First-principles data

With r2SCAN meta-GGA, we obtain for TiNb$_2$Si$_6$ (No. 21) an energy of formation of -0.54 eV per atom. With GGA-PBEsol, we obtain for a P$_\text{C}$ center (next to 6 Ti) in Zr$_2$WTi$_2$C$_5$ (No. 166) (site fraction 1/20) a substitution energy of 0.22 eV. Calculations on YRh$_2$GaSi(100) surface (No. 129) (d$_{slab}$ = 6.1 Å) with BEEF-vdW yield a density of states within about 0.2 eV of the Fermi level of 0.468 states/eV per atom. Calculations on an I$_\text{S}$ center (site 1 of 2) in Pt$_2$SSe$_2$Te (No. 8) (site fraction 1/6) with r2SCAN meta-GGA (remark: doubtful: it includes the strain energy of another functional's geometry) yield a substitution energy of 0.70 eV. With MS-PBEl, we obtain for the (110) surface of TiIrZnGa (F-43m) (6.5 Å film) (remark: doubtful: it includes the strain energy of another functional's geometry) a surface energy of 1.59 J/m². Calculations on AgCuO$_2$(001) surface (No. 14) (d$_{slab}$ = 9.6 Å) with DFT-LDA (remark: doubtful: it includes the strain energy of another functional's geometry) yield a surface energy of 0.94 J/m². With LAK, we obtain for tetragonal hafnium(IV) oxide a volume of 11.2 Å³ per atom. As measured, HfO2 (P21/c) has a volume of 11.53 Å³/atom (diffraction). Calculations on a two-dimensional crystal of Ge$_3$Te$_4$ (No. 166) (thickness of 2 layers) with r2SCAN meta-GGA (remark: doubtful) yield a density of states within about 0.2 eV of the Fermi level of 0.566 states/eV per atom. With r2SCAN meta-GGA, we obtain for a neutral Ni$_\text{Y}$ center (site 1 of 2) in YNiP (No. 194) (supercell size: 36 atoms) (remark: doubtful: the average over energy may be far from the value at the Fermi level itself, and can even change the other way) a density of states within about 0.4 eV of the Fermi level of 0.479 states/eV per atom. Calculations on Pd$_3$Se(110) surface (No. 82) (d$_{slab}$ = 14.3 Å) with GGA-PBEsol yield a density of states within about 0.2 eV of the Fermi level of 0.510 states/eV per atom. Calculations on orthorhombic iridium monosilicide(110) surface (d$_{slab}$ = 5.6 Å) with SOGGA yield a work function of 4.85 eV. Experiment gives IrSi (Pnma) a work function of 5.08 eV (photoemission in UHV). Calculations on vacancy-ordered double perovskite rubidium hexachlorostannate(IV) (No. 225) with GGA-PBEsol yield a static permittivity of 7.8. Calculations on In substituting for Mg in MgCd3Po4 (I-42m) (1 in 4) with TPSS (remark: doubtful) yield a net spin moment of the cell of 0.500 μB and a largest spin moment on one atom of 0.073 μB. With GGA-PBEsol, we obtain for a Ge$_\text{In}$ center in Mg$_2$HfIn (No. 123) (site fraction 1/8) a substitution energy of -0.42 eV. With r2SCAN meta-GGA, we obtain for Sr$_3$Cu$_2$O$_5$(010) surface (No. 71) (d$_{slab}$ = 3.9 Å) an electron affinity of 3.48 eV. Calculations on a Ga$_\text{Ti}$ center in Ti$_4$Co$_7$Ge$_6$ (No. 229) (site fraction 1/8) with r2SCAN+SOC yield a density of states within about 0.4 eV of the Fermi level of 0.697 states/eV per atom. Calculations on a (100) surface slab of CaAgCuSi$_2$ (approx. thickness 8 Å, Zn instead of the outermost Ag) with GGA-PBEsol yield a density of states within about 0.2 eV of the Fermi level of 0.373 states/eV per atom. Calculations on Rh$_8$Ni(110) surface (No. 139) (d$_{slab}$ = 5.6 Å) with GGA-PBEsol yield a density of states within about 0.2 eV of the Fermi level of 1.620 states/eV per atom. Calculations on RuCo$_2$Ni$_3$Al$_6$ (No. 25) with GGA-PBEsol (remark: doubtful) yield a largest spin moment on one atom of 0.080 μB. Calculations on a neutral V$_\text{Zr}$ center in Zr$_2$ZnN (No. 194) (supercell size: 32 atoms) with r2SCAN meta-GGA yield a density of states within about 0.4 eV of the Fermi level of 0.476 states/eV per atom. Calculations on Nb$_2$VAu$_2$ (No. 139) with HSE06 hybrid DFT yield a density of states within about 0.4 eV of the Fermi level of 0.540 states/eV per atom. With HSE06 hybrid DFT, we obtain for U$_4$Ir$_4$TlIn (No. 83) a density of states within about 0.4 eV of the Fermi level of 0.597 states/eV per atom, a spin polarisation near the Fermi level of 20.61 % and a largest spin moment on one atom of 1.886 μB. With GGA-PBEsol, we obtain for an Al$_\text{B}$ center in yttrium hexaboride (No. 221) (site fraction 1/24) a substitution energy of 3.40 eV. With GGA-PBEsol, we obtain for a P$_\text{Te}$ center (site 1 of 2) in Y$_8$GeAs$_3$Te$_4$ (No. 166) (site fraction 1/8) a density of states within about 0.4 eV of the Fermi level of 0.289 states/eV per atom.